NbGa2 (I41/amd) was studied in r2SCAN meta-GGA, where its bulk modulus equals 139 GPa.
the (1 1 0) Al4HfCSe6 surface (F-43m) was studied in r2SCAN meta-GGA (remark: may be polar), where its γ_surf equals 0.73 J/m^2.
Within derived from a search for surface states (r2SCAN), ZnSO4 (P212121) is found to have a surface-to-bulk band gap ratio (semilocal DFT) of 89 %.
Within r2SCAN+rVV10, Ni2Pd4AgAu3 (C2/m) (remark: the magnetic order is undecided) is found to have a site magnetic moment (max.) of 1.16 Bohr magnetons, a saturation magnetisation μ_0M_s of 0.23 T, a magnitude of the spin polarisation of the Fermi-level density of states of 41 % and an energy gain of the FM state over the most stable alternative spin configuration of 1 meV per magnetic atom.
La24V7O45(BO3) (Pm) was studied in HSE06 hybrid DFT, where its heat of formation equals -3.33 eV atom⁻¹.
ilmenite-type CaSnO3 was studied in B3LYP, where its heat of formation equals -2.38 eV atom⁻¹.
N vacancy in ZnGa2SnN4 (Pmn21) was studied in a hydrogen-like model (on r2SCAN's band mass) (remark: a hydrogen-like estimate), where its HSE06 donor charge transition level below the conduction band minimum equals 0.02 eV.
the (1 1 1) Ag2S3 surface (Fdd2) was studied in r2SCAN+rVV10, where its γ_surf equals 0.35 J/m^2.
Sn2O3 (R-3) was studied in optB86b-vdW, where its theoretical band gap E_g equals 2.47 eV.
SrSn3F12 (P21) was studied in r2SCAN meta-GGA, where its bulk modulus equals 16 GPa.
Within rev-vdW-DF2, TiTa3S6 (P63/mcm) is found to have a crystallographic density D_x of 7.35 g/cm^3, an energy relative to competing phases of -11 meV per atom and an electronic density of states at the Fermi level N(E_F) of 0.58 per eV per atom.
Within rev-vdW-DF2, MoTeSe (P31c) is found to have a heat of formation of -0.43 eV atom⁻¹.
Within r2SCAN+U, NiTi2O5 (Cmcm) is found to have a crystallographic density D_x of 4.29 g/cm^3 and an energy relative to competing phases of 34 meV per atom.
A neutral Te-site vacancy in Bi4GeTe7 (P-3m1) (tellurium-rich environment) was studied in r2SCAN+rVV10, where its energy of formation equals 1.62 eV.
HgCrMo6Si14N28 (P-6) was studied in HSE06 hybrid DFT, where its theoretical band gap E_g equals 1.95 eV.
A neutral O-site vacancy in NaBe2BO4 (I-42m) was studied in r2SCAN meta-GGA, where its vacancy-induced change in total magnetic moment equals 0.00 Bohr magnetons.
Y3Sc2Ga3O12 (P31m) was studied in HSE06 hybrid DFT, where its theoretical band gap E_g equals 4.77 eV.
Within r2SCAN+rVV10, KHf20HTe8 (Pm) is found to have a heat of formation of -0.49 eV atom⁻¹.
KNbO2 (P63/mmc) (face: (0 0 1)) was studied in r2SCAN+rVV10, where its area fraction of {0001} facets in the Wulff shape equals 45 %.
Within r2SCAN meta-GGA, Y3N5 (P4/mmm) is found to have a weighted surface energy γ̄ (Wulff shape) of 0.35 J/m^2, an area fraction of the dominant facet family in the Wulff shape of 73 %, a flatness of the equilibrium crystal habit of 5.53, a degree of elongation of the equilibrium particle shape of 1, a Wadell sphericity of the Wulff polyhedron of 0.57 and an energy of formation of a 5 nm nanocrystal of -1.243 eV atom⁻¹.
The (001) surface of Pd3Bi4 (C2/m) was studied in r2SCAN meta-GGA, where its γ_surf equals 0.55 J/m^2.
RbGaGe4Se10 (I-4) was studied in r2SCAN+rVV10, where its shear modulus G equals 6 GPa and its tensile modulus equals 16 GPa.
Within r2SCAN meta-GGA, Sc3Mg2Zr2Nb4Al9 (R3m) is found to have a mean E_vac for a set of vacancies of 2.06 eV.
CrTe16S7O56 (Pm) was studied in HSE06 hybrid DFT, where its theoretical energy gap including spin-orbit interaction equals 3.18 eV.
In experiments on Cu4O3 (I41/amd), the volume is 12.09 Å³/atom (diffraction). Within r2SCAN meta-GGA, paramelaconite (Cu4O3) is found to have a mean atomic volume of 11.8 Å^3/atom.
Within r2SCAN meta-GGA, La8Sc8SbAsSe20Br2 (P1) is found to have a magnetic moment of 0.00 Bohr magnetons per atom.
Li2La5Y3Si6O24(O2) (P3) was studied in derived from HSE06, and from the study of self-trapping (r2SCAN, with the carrier's self-interaction removed), where its theoretical band-gap energy reduced by the depth of the small hole polaron level equals 2.10 eV.
Within HSE06+D3, BaAgCuTe2 (Pnma) is found to have a theoretical minimum direct band gap of 1.51 eV, a theoretical energy gap including spin-orbit interaction of 1.22 eV, a crystallographic density D_x of 7.13 g/cm^3 and an energy relative to competing phases of 3 meV per atom.
the (01-12) ScTi2Tc4 surface (R-3m) was studied in r2SCAN meta-GGA, where its vacuum work function equals 3.16 eV.
the (0 0 1) Nb2TeBr3 surface (P-1) was studied in r2SCAN+D4, where its γ_surf equals 0.11 J/m^2.
CoTe (P4/nmm) was studied in r2SCAN+rVV10, where its shear modulus G equals 24 GPa and its tensile modulus equals 57 GPa.
the (0 1 0) YPd5Tl surface (Cmmm) (slab: large) was studied in RPBE, where its RPBE-calculated oxygen adsorption energy ΔE_O* equals 2.36 eV.